First-principles data

Formula, Symmetry, observed, Theory, Result
Sr2Al2TiGeO6(BO3)2, "P-3, #147", -, DFT-HSE06, calculated minimum vertical gap between the valence and conduction bands 4.44 eV
CdZnSn2As4, "I-4, #82", -, DFT-HSE06, calculated minimum vertical gap between the valence and conduction bands 0.34 eV
CsZnScS3, "Pnma, #62", -, DFT-HSE06, calculated minimum vertical gap between the valence and conduction bands 3.25 eV
AgSbO3, "Fd-3m, #227", "band gap 2.3 eV (powder, spectroscopic ellipsometry)", DFT-HSE06, calculated minimum vertical gap between the valence and conduction bands 2.08 eV
AgZnAuSiTe4, "I-4, #82", -, HSE06+D3, calculated minimum vertical gap between the valence and conduction bands 1.18 eV; theoretical density 6.72 g cm⁻³; decomposition energy (negative if stable) 33 meV/atom
ZnGa4P4S, "R3m, #160", -, DFT-HSE06, calculated minimum vertical gap between the valence and conduction bands 2.35 eV; calculated SOC-corrected band gap 2.25 eV; theoretical density 4.07 g cm⁻³; decomposition energy (negative if stable) 16 meV/atom
CuPdSe2Cl, Pnma, -, DFT-HSE06, calculated minimum vertical gap between the valence and conduction bands 1.48 eV
post-perovskite CaSnO3, -, -, DFT-HSE06, calculated minimum vertical gap between the valence and conduction bands 4.33 eV